HfSSe (P3m1), +2.25% shear strain between [1-100] and [0001]; PBE+D3(BJ); mean nearest-neighbour distance 2.582 Å; d$_{min}$(S–first shell) 2.539 Å; first-shell S bond distance (max.) 2.540 Å
CaIrO$_{3}$ (I4/mcm); PBE; density of states N(E) averaged over approximately E$_{F}$ ± 0.2 eV 0.502 states/eV per atom
anhydrite II (CaSO$_{4}$), -0.5% biaxial strain in the (100) plane; HSE06@PBE; calculated minimum direct band gap 8.678 eV
Ge, at 8 GPa; PET-MAD-S 1.6 (machine-learned potential); bulk modulus B 105 GPa [measured: Ge (Fd-3m) at ambient pressure: bulk modulus 77.2 GPa]
ScZnInO4 (R3m), -2.4% uniaxial strain along [11-20], other dimensions held; SevenNet-l3i5+D3(BJ) (machine-learned potential); lowest optical-branch frequency at the BZ center (negative for an imaginary mode) 74.67 cm-1
In2AlP3 (I-4m2), on the lattice of In2AlAs3; PW91; reciprocal of the direction-averaged inverse hole effective mass 0.109 m_e
HgF2 (Fm-3m); r²SCAN; static k value 11
Si (C2/m), +0.8% biaxial strain in the (001) plane; GFN1-xTB (tight binding) (remark: without LO-TO splitting); maximum zone-center phonon frequency (no LO-TO splitting) 461 cm-1 [measured: unstrained Si (Fd-3m): highest zone-centre phonon 521 cm⁻¹ (at room temperature, by Raman spectroscopy)]
HfW2TiO8 (Cmmm), +1% uniaxial strain along [001]; PBEsol; atomic volume 11 Å^3/atom
tetragonal BaTiO$_{3}$; PBE (remark: without LO-TO splitting); maximum zone-center phonon frequency (no LO-TO splitting) 573 cm-1 [measured: highest zone-centre phonon 515 cm⁻¹ (single crystal, Raman)]
Mo$_{3}$VS$_{7}$Se (P3m1), -1% biaxial strain in the (0001) plane; LDA; magnetization M 0.0 μ_B/atom
Pt$_{8}$GeSi$_{7}$ (Pm); LDA; density of states N(E) averaged over approximately E$_{F}$ ± 0.4 eV 0.255 states/eV per atom
V$_{2}$Se$_{5}$ (P2/m), at 3 GPa; PBEsol; magnetization M 0.2 μ_B/atom
Zr$_{2}$PtNiSi$_{4}$ (Pm), -1% biaxial strain in the (001) plane; PET-OMat-S (machine-learned potential); atomic volume 15 Å^3/atom
rock-salt TaC; PET-OMAD-S (machine-learned potential) (remark: without LO-TO splitting); maximum zone-center phonon frequency (no LO-TO splitting) 567 cm-1
Li$_{4}$AsH (I4$_{1}$/a); r2SCAN+D3(BJ)-ATM (remark: without LO-TO splitting); maximum zone-center phonon frequency (no LO-TO splitting) 965 cm-1
TiTaNbC$_{3}$ (I4mm), on the lattice of VTaNbC3; LDA; mean nearest-neighbour distance 2.133 Å; ⟨d$_{NN}$⟩ (Ti site, 6-fold coordination) 2.157 Å
HT-CoLiO₂, -1% biaxial strain in the (11-20) plane; GLLB-SC; m$_{e}$* 1.77 m_e
ZrTiO4 (P21); r2SCANh; calculated minimum direct band gap 3.874 eV [measured: ZrTiO4 (alloy, Pbcn): band gap 3.65 eV (diffuse reflectance at room temperature)]
V4Si3Sb5 (P-4m2); PBE; atomic volume 18 Å^3/atom
SrBaRu2O6 (Fm-3m), -4.5% biaxial strain in the (001) plane; AM05; magnetization M 0.0 μ_B/atom
GaGeSbS$_{4}$ (I-4m2); MACE-MPA-0 (machine-learned potential); lowest optical-branch frequency at the BZ center (negative for an imaginary mode) -132.6 cm-1
rock-salt ZrN (Fm-3m); PBEsol; density of states N(E) averaged over approximately E$_{F}$ ± 0.2 eV 0.323 states/eV per atom; average Fermi velocity 10.44 10⁵ m/s
NiSi (Fm-3m); LAK (remark: doubtful: it includes the strain energy of another functional's geometry); formation energy 0.3 eV/atom [measured: NiSi (Pnma): formation enthalpy -89.6 kJ/mol (298 K)]